GGA-PBEsol run on TaNbAl6 in C2 finished: cell volume per atom = 15.6 Å³ per atom
MACE-MPA-0+D3(BJ) (machine-learned potential) run on alpha-sodium cobalt oxide finished: cell volume per atom = 9.6 Å³ per atom
revTPSS run on YAlSe3 in R-3c finished: theoretical electronic band gap = 0.86 eV
GGA-PBE run on diplatinum silicide in P63/mmc, external pressure of 4 GPa finished: theoretical electronic band gap = 0.00 eV
r²SCAN run on α-titanium in P63/mmc, under uniaxial strain of +1% in the [1-100] direction finished: density of electronic states g(E) within roughly 0.2 eV on either side of the Fermi level = 0.913 states/eV per atom, strain energy = 0.754 meV/atom, uniaxial stress (+ tensile, − compressive) = 1.414 GPa
PET-MAD-S 1.6 (machine-learned potential) run on TlHgTe in Pnma (remark: doubtful: it relaxed to a cell whose proportions differ from the given one's by over 8%) finished: heat of formation = -0.17 eV/atom
GGA-PBE run on RbK5S6 in Amm2, under biaxial strain of -4.5% in the (100) plane finished: lowest zone-centre optic mode frequency (negative when imaginary) = 72.25 cm^-1, orientationally averaged electronic relative permittivity ε_r,∞ = 3.112
HSE06@PBE run on Mo3WSe8 in Pmm2, under biaxial strain of -0.75% in the (010) plane finished: theoretical electronic band gap = 1.36 eV
GGA-PBE run on Ni4CoMn3 in Cmmm, under biaxial strain of -1.6% in the (001) plane (remark: doubtful) finished: total magnetic moment per atom = 1.83 μB/atom
HSE06@PBE run on strontium aluminum tantalate in P4/mmm, cell parameters taken from Ba2AlTaO6 finished: theoretical electronic band gap = 3.10 eV
Stillinger-Weber (force field) run on Zn5S4Se in R3m finished: C44 = 25.35 GPa, Poisson's ratio (Hill) = 0.353, isotropic aggregate V_P = 5.237 km/s, aggregate shear-wave velocity V_S = 2.499 km/s, Θ_D (elastic) = 306.1 K
PBE+D3(BJ) run on CsH2SbO4 in P21 finished: cell volume per atom = 18.0 Å³ per atom
GGA-PBE run on CuCoPtNi in Pmmm finished: density of electronic states g(E) within roughly 0.2 eV on either side of the Fermi level = 1.265 states/eV per atom, average v_F = 2.362 10⁵ m/s, spin polarization near E_F = -69.49 %, highest spin magnetic moment among all atomic sites = 1.899 μB
PBE+U run on V2RhO5 in Cmcm finished: total magnetic moment per atom = 0.41 μB/atom
r²SCAN run on Mg3SeTe2 in P3m1 finished: heat of formation = -1.17 eV/atom
HSE06 run on MgZnGe2O6 in C2/c finished: theoretical electronic band gap = 4.32 eV
SevenNet-l3i5 (machine-learned potential) run on GaAuTe2 in I41/amd finished: cell volume per atom = 25.0 Å³ per atom
PET-OMat-S (machine-learned potential) run on AlGa2ScN4 in P-42m finished: heat of formation = -0.96 eV/atom
GW (G₀W₀@PBE) run on cubic perovskite rubidium zinc fluoride finished: theoretical min. direct gap = 7.910 eV
GGA-PBE run on Y4PN3 in Pm-3m (remark: without LO-TO splitting) finished: highest phonon wavenumber at q = 0 (without LO–TO splitting) = 411 cm^-1
PBE+D3(BJ) run on GaIn5Te2Se4 in P3m1, under uniaxial strain of +0.5% in the [11-20] direction finished: cell volume per atom = 30.3 Å³ per atom
revPBE+D3(BJ) run on Zn2CdMgSe4 in P3m1 finished: theoretical min. direct gap = 1.196 eV
GGA-PBEsol run on perovskite potassium trifluorozincate in Pm-3m, under uniaxial strain of -2.25% in the [001] direction finished: m_e* = 0.44 m_e
LDA run on MgLi7 in P-6m2 (remark: doubtful: the k-mesh, or the interpolation on it, may be too coarse) finished: cell volume per atom = 18.8 Å³ per atom
GGA-PBEsol run on lithium zirconium nitride in P-3m1, under uniaxial strain of +1.5% in the [11-20] direction finished: lowest zone-centre optic mode frequency (negative when imaginary) = 196.9 cm^-1, orientationally averaged electronic relative permittivity ε_r,∞ = 7.706
PET-OMat-S (machine-learned potential) run on NiCo7Si8 in R3, under biaxial strain of -1.5% in the (0001) plane finished: cell volume per atom = 10.7 Å³ per atom
HSE06 run on Zr2HfO6 in P-3m1 finished: theoretical min. direct gap = 5.338 eV
GGA-PBEsol run on MnBaSb2 in I4/mmm, under biaxial strain of -2.4% in the (100) plane finished: cell volume per atom = 27.9 Å³ per atom [experiment: unstrained MnBaSb2 (I4/mmm): volume 31.22 Å³/atom (diffraction)]
GGA-PBEsol run on MgAu in P63/mmc finished: heat of formation = -0.45 eV/atom
HSE06@PBE run on HfZrO4 in P-4m2 finished: theoretical electronic band gap = 6.34 eV
PW91 run on L12 PbPt3 finished: density of electronic states g(E) within roughly 0.2 eV on either side of the Fermi level = 0.285 states/eV per atom, average v_F = 2.929 10⁵ m/s
GGA-PBEsol run on CoNi2Si6 in P-3m1, -1.2% uniaxial strain along [0001] finished: cell volume per atom = 12.6 Å³ per atom